DFT results

Zn5S4Se (Cm) by GGA-PBEsol => a-axis length 12.70 angstrom, unit cell dimension b 3.830 angstrom, c-axis lattice parameter 9.377 angstrom, density ρ 4.472 g/cm^3, mean nearest-neighbor separation 2.330 angstrom, lattice parameter β (conventional cell) 119.5 deg
rock-salt calcium selenide(001) (Fm-3m), 14.7 Å film by GGA-PBE => theoretical bandgap 2.2 eV [experimental value: bulk CaSe (NaCl type, Fm-3m): band gap = 3.85 eV (single crystal, 2 K, indirect, X conduction band to Γ valence band)]
orthorhombic Cs2SiAsP (Ima2) by GGA-PBEsol => a-axis length 6.283 angstrom, unit cell dimension b 14.26 angstrom, c-axis lattice parameter 7.485 angstrom
tetragonal InGaScSb3 (I4mm), Zr replacing In, 1 in 5 by GGA-PBE => N(E) within ~0.4 eV of EF 0.430 states/eV per atom
tetragonal YSc2N3 (I4/mmm) by PET-OMAD-S (machine-learned potential) => bulk modulus B 182 GPa
O'3-sodium nickel oxide by r²SCAN => a-axis length 5.326 angstrom, unit cell dimension b 2.828 angstrom, c-axis lattice parameter 5.538 angstrom, density ρ 4.843 g/cm^3, mean nearest-neighbor separation 2.001 angstrom, lattice parameter β (conventional cell) 110.8 deg [experimental value: a = 5.319, b = 2.845, c = 5.583 Å (Rietveld refinement of powder X-ray and neutron diffraction, on the paper's own axes), density = 4.72 g/cm³ (monoclinic low-temperature form)]
tetragonal TaGa3 (I4/mmm) by GGA-PBE => N(E) within ~0.2 eV of EF 0.195 states/eV per atom
Ag2GeS3 (Cmc21), (100) surface, 17.5 Å film by GGA-PBEsol => CBM depth below vacuum 4.7 eV
NiCu2 (C2/m), (110) surface, 9.9 Å film by GGA-PBE => work function Φ 4.5 eV
orthorhombic Au3Ag3Sn2 (Amm2), Ni replacing Au (site 2 of 2), 1 in 12 by AM05 (remark: doubtful: it includes the strain energy of another functional's geometry) => ΔE_sub 0.3 eV
TaMoS3Se (P3m1), neutral Ta vacancy, 24-atom cell by rev-vdW-DF2 => N(E) within ~0.4 eV of EF 0.325 states/eV per atom
LaNiAlSb (Pmn21), (100) surface, 8.5 Å film by GGA-PBE (remark: doubtful) => work function Φ 3.8 eV
IrNiCuAl3 (P4mm) by GGA-PBE => a-axis length 2.978 angstrom, c-axis lattice parameter 8.834 angstrom
RuPdGe2 (P21), (100) surface, 14.5 Å film by SevenNet-0 (machine-learned potential) => E_surf 0.7 J/m2
tetragonal titanium dioxide (I-42d) by GGA-PBEsol => a-axis length 5.900 angstrom, c-axis lattice parameter 8.344 angstrom, density ρ 1.826 g/cm^3, mean nearest-neighbor separation 1.806 angstrom, average distance between Ti and its 4 nearest neighbours 1.806 angstrom [experimental value: TiO2 (rutile, P42/mnm): density = 4.23 g/cm³]
rhombohedral magnesium germanium nitride(11-20) (R3m), 4.8 Å film by r²SCAN => E_surf 1.5 J/m2
palladium, (111)-oriented slab, about 13 Å thick by GGA-PBEsol => a-axis length 2.740 angstrom, mean nearest-neighbor separation 2.738 angstrom, thickness between the outermost atoms 11.20 angstrom
triclinic NbS2Br2 (P-1), two-dimensional crystal, 2 layers by r²SCAN+D3(BJ) => ionization potential 5.8 eV
trigonal MgZnSe2(11-20) (P3m1), 6.2 Å film by PET-MAD-S 1.6 (machine-learned potential) => E_surf 0.5 J/m2
orthorhombic CuAs2(100) (Pnnm), 4.7 Å film by GGA-PBE => N(E) within ~0.2 eV of EF 0.698 states/eV per atom
trigonal In2GaPAs2(11-20) (P3m1), 8.4 Å film by GGA-PBEsol => theoretical bandgap 1.0 eV
Ni3Cu2Ag3Sn4 (P2/m) by GGA-PBE => V/N 18 Å³ per atom
Al3PAs2 (Imm2), neutral Al vacancy (next to 2 As and 2 P), 30-atom cell by GGA-PBE => avg. 1NN radial relaxation around the defect (+ outward, − inward) -0.063 angstrom, maximum change in position of a host atom 0.096 angstrom
rhombohedral Zr3Si3N8 (R3) by GGA-PBEsol => average high-frequency dielectric constant 7.198, long-wavelength index of refraction (isotropic average) 2.683, double refraction (ne − no) -0.052
R8 Si (R-3), (11-20) surface, 7.1 Å film, hydrogen-capped by LAK => theoretical direct gap Eg,dir 2.086 eV [experimental value: bulk Si (phase not stated): smallest direct gap = 3.4 eV (4.2 K, at the Γ point)]
hexagonal gallium(II) sulfide (P63mc), two-dimensional crystal, 2 layers by HSE06@PBE => ionization potential 6.4 eV [experimental value: GaS (P63/mmc): ionisation energy = 6.5 eV]
trigonal Hf2ZrC3(10-10) (P-3m1), 11.4 Å film by PW91 => N(E) within ~0.2 eV of EF 0.501 states/eV per atom
rhombohedral KCd4P3 (R-3m), neutral P vacancy (4-fold site), under -3% of biaxial strain in the (0001) plane, 32-atom cell by r²SCAN+D3(BJ) (remark: doubtful) => total spin moment ms of the cell 0.333 μ_B, maximum atom-resolved spin moment 0.016 μ_B
monoclinic MgH4O2Cl2 (C2/m), neutral O vacancy, 36-atom cell by GGA-PBE => theoretical largest eigenvalue gap in the neighborhood of the Fermi level 5.399 eV, theoretical HOMO-LUMO energy gap ΔEHL 5.399 eV
hexagonal KHgSb(11-20) (P63/mmc), 4.8 Å film by GGA-PBEsol => ionization potential 3.5 eV
trigonal GeBi2Sb2Te7 (P3m1), Sn replacing Sb (site 1 of 2), 1 in 6 by r²SCAN (remark: doubtful: it includes the strain energy of another functional's geometry) => ΔE_sub -0.1 eV
FeSi-type cobalt monosilicide(001), 8.8 Å film by r²SCAN => E_surf 2.1 J/m2